Calculated properties

InGa₂As₃ (indium gallium arsenide) in P3m1, no. 156, +0.8% biaxial strain in the (10-10) plane by PBE0 (remark: doubtful: the step to a band edge, which was taken from another method's bands, may not hold here) -> theoretical smallest valence-to-conduction band gap at the same k-point 1.152 eV
GeSi₂ in Cm, no. 8, +2% uniaxial strain along [010] by HSE06@PBE -> theoretical smallest valence-to-conduction band gap at the same k-point 1.092 eV
In₂GaAlN₄ (indium gallium aluminum nitride) in I4̄, no. 82 by hybrid DFT (HSE06) -> theoretical smallest valence-to-conduction band gap at the same k-point 2.079 eV
KLaHf₂O₆ (potassium lanthanum hafnium oxide) in P4/mmm, no. 123, at 6 GPa by GW (G0W0 from PBE) -> theoretical smallest valence-to-conduction band gap at the same k-point 5.239 eV
InSc2AlN4 in P-4m2, +1.5% biaxial strain in the (001) plane by r2SCAN0 -> theoretical smallest valence-to-conduction band gap at the same k-point 3.987 eV
NaAgClI in R3m, no. 160, at 2 GPa by DFT (PBE) -> theoretical smallest valence-to-conduction band gap at the same k-point 1.974 eV
HfTiGe₂O₈ in Cm, no. 8 by DFT (PBE) -> theoretical smallest valence-to-conduction band gap at the same k-point 2.831 eV
In₂ScAlN₄ (indium scandium aluminum nitride) in Cm, no. 8, +2% uniaxial strain along [100] by GW (G0W0 from PBEsol) -> theoretical smallest valence-to-conduction band gap at the same k-point 2.133 eV
Cd₂HgSe₃ (cadmium mercury selenide) in I4̄m2, no. 119 by hybrid DFT (HSE06) -> theoretical smallest valence-to-conduction band gap at the same k-point 0.623 eV
AlBNP in P6̄m2, no. 187, -2.4% biaxial strain in the (0001) plane, other dimensions held by HSE06@PBE -> theoretical smallest valence-to-conduction band gap at the same k-point 1.376 eV
magnesium metasilicate perovskite by DFT (r2SCAN) -> theoretical smallest valence-to-conduction band gap at the same k-point 6.975 eV [observed: MgSiO3 (enstatite, Pbca): band gap = 8.8 eV (300 K, normal-incidence specular reflectance)]
Zr₃Ni₃Sb₄ (zirconium nickel antimonide) in I4̄3d, no. 220, at 5 GPa by HSEsol -> theoretical smallest valence-to-conduction band gap at the same k-point 0.967 eV
ordered CuCl₀.₅Br₀.₅ in P3m1, no. 156 by DFT (r2SCAN) -> theoretical smallest valence-to-conduction band gap at the same k-point 0.894 eV
SnGe₃S₂Se₂ in Pm, no. 6, +2.4% uniaxial strain along [010], other dimensions held by PBEsol0 -> theoretical smallest valence-to-conduction band gap at the same k-point 2.130 eV
Hf2ZrO6 in P-3m1 by PW91 -> theoretical smallest valence-to-conduction band gap at the same k-point 3.722 eV
ordered MoS₀.₅Se₁.₅, atomically thin sheet by PBE+rVV10L -> theoretical smallest valence-to-conduction band gap at the same k-point 1.603 eV
SnMgO2 in P21/m by PW91 -> theoretical smallest valence-to-conduction band gap at the same k-point 2.403 eV
Li₅BiO (lithium bismuth oxide) in F4̄3m, no. 216, at 4 GPa by HSE06@PBE -> theoretical smallest valence-to-conduction band gap at the same k-point 1.175 eV
Sn₅MgO₆ (tin magnesium oxide) in P4mm, no. 99, -0.8% biaxial strain in the (001) plane by PBE0@PBE -> theoretical smallest valence-to-conduction band gap at the same k-point 2.610 eV
ZnGeN₂ (zinc germanium nitride) in P3m1, no. 156, +2.4% uniaxial strain along [11-20], other dimensions held by DFT (PBEsol) (remark: doubtful: the gap is so narrow that the bands may be crossed or inverted) -> theoretical smallest valence-to-conduction band gap at the same k-point 0.022 eV [observed: unstrained ZnGeN2 (Pna21): band gap = 3.2 eV (powder, diffuse reflectance at room temperature)]
WMoS₂Se₂ in P3m1, no. 156, +1.2% biaxial strain in the (0001) plane by rev-vdW-DF2 -> theoretical smallest valence-to-conduction band gap at the same k-point 1.298 eV [observed: WMoS2Se2 (alloy, P63/mmc): optical gap = 1.74 eV (nanostructure, UV-Vis absorbance)]
RbKTiCl₆ (rubidium potassium titanium chloride) in F4̄3m, no. 216 by GW (G0W0 from PBEsol) -> theoretical smallest valence-to-conduction band gap at the same k-point 4.713 eV
NaAlS₂ (sodium aluminum sulfide) in I4₁/amd, no. 141 by HSE06@PBE -> theoretical smallest valence-to-conduction band gap at the same k-point 3.511 eV
BiAlO₃ (bismuth aluminum oxide) in P6₃/mmc, no. 194 by PBE+D3(BJ) -> theoretical smallest valence-to-conduction band gap at the same k-point 1.619 eV